Simulation summary

GW (G0W0 from PBE) run on rutile GeO2, under biaxial strain of +3% in the (001) plane finished: computed minimum vertical band gap = 3.392 eV; vs experimental value: unstrained GeO2 (rutile, P42/mnm): band gap 4.68 eV (10 K, optical absorption)
DFT-LDA run on Ruddlesden-Popper TiSr2O4 in I4/mmm, uniaxial strain ε = -1% along [001] finished: computed minimum vertical band gap = 2.083 eV
PW91 run on GaYN2 in P-4m2, ε_biax = +1.5% in the (110) plane, all other strains zero finished: computed minimum vertical band gap = 1.531 eV
HSE06 hybrid DFT run on B3N2As in I-4m2 finished: computed minimum vertical band gap = 1.858 eV
HSE06@PBE run on hexagonal La2O2S in P-3m1, at p = 4 GPa finished: computed minimum vertical band gap = 4.928 eV
PBE0@PBE run on CaCN2 in R-3m, under biaxial strain of +1.5% in the (0001) plane finished: computed minimum vertical band gap = 6.294 eV
HSE06@PBE run on quartz (SiO2) in P3121, ε_biax = +1% in the (0001) plane, all other strains zero finished: computed minimum vertical band gap = 7.921 eV; vs experimental value: unstrained SiO2 (P42/mnm): optical gap 8.75 eV (single crystal, 290 K, optical absorption threshold)
PBE+D3(BJ) run on berndtite (SnS2) in P-3m1, ε_biax = +1% in the (0001) plane, all other strains zero finished: computed minimum vertical band gap = 1.436 eV; vs experimental value: unstrained SnS2 (CdI2 type, P-3m1): smallest direct gap 2.88 eV (single crystal, forbidden direct transitions, optical absorption)
GW (G0W0 from PBE) run on zinc-blende BeTe, uniaxial strain ε = +2% along [111] finished: computed minimum vertical band gap = 4.344 eV; vs experimental value: unstrained BeTe (F-43m): smallest direct gap 4.2 eV
HSE06 hybrid DFT run on tetragonal rutile SnO2, under biaxial strain of +0.75% in the (001) plane finished: computed minimum vertical band gap = 2.550 eV; vs experimental value: unstrained SnO2 (rutile, P42/mnm): band gap 3.5 eV
DFT (PBE) run on cuprite-type Ag2O, at p = 12 GPa finished: computed minimum vertical band gap = 0.195 eV; vs experimental value: Ag2O (Pn-3m) at ambient pressure: band gap 1.2 eV
SCAN run on half-Heusler ScNiSb in F-43m finished: computed minimum vertical band gap = 1.385 eV